1. Ag5Au2 (C2/c): DFT (r2SCAN) incompressibility 115 GPa
2. SrCuSF (P4/nmm): hybrid DFT (HSE06) theoretical energy gap 2.87 eV; vs observed: band gap = 3.1 eV
3. Fe4Co5 (I4/mmm): r2SCAN+rVV10 maximum atomic magnetic moment μ_max 2.93 μB, μ_0M_s 2.38 T, magnitude of the spin polarisation P at the Fermi energy 58 %, ferromagnetic stabilization energy relative to the lowest competing magnetic order 225 meV per magnetic atom
4. TlBiF4 (P21/m), (011) surface: r2SCAN+rVV10 surface formation energy 0.45 J/m^2
5. FeAlSi (I4mm): DFT (r2SCAN) (remark: the magnetic order is undecided) net magnetic moment μ 0.00 μ_B/atom
6. half-Heusler TaRhSn, (311)-oriented surface: DFT (r2SCAN) (remark: may be polar) surface formation energy 2.15 J/m^2
7. Li8CuTa7O24 (P1): DFT (r2SCAN) mass per unit volume 7.13 g cm⁻³, energy relative to competing phases 166 meV per atom, cohesive energy (E_coh) 6.05 eV atom⁻¹
8. CuFe8Ga7Te8O48 (P312): hybrid DFT (HSE06) (remark: the magnetic order is undecided) maximum atomic magnetic moment μ_max 4.14 μB, μ_0M_s 0.28 T, ferromagnetic stabilization energy relative to the lowest competing magnetic order -28 meV per magnetic atom
9. ScGa3N4 (Cm): derived from a search for surface states (r2SCAN) (remark: may differ on a face or cut of like energy) semilocal E_g(surface)/E_g(bulk) 74 %
10. In3Te4 (P-3m1): rev-vdW-DF2 theoretical energy gap 0.00 eV
11. Sc2MgHf (P4/mmm): r2SCAN+rVV10 cell volume per atom 23.2 A^3/atom
12. TiRu4Al3 (I4/mmm): DFT (r2SCAN) incompressibility 224 GPa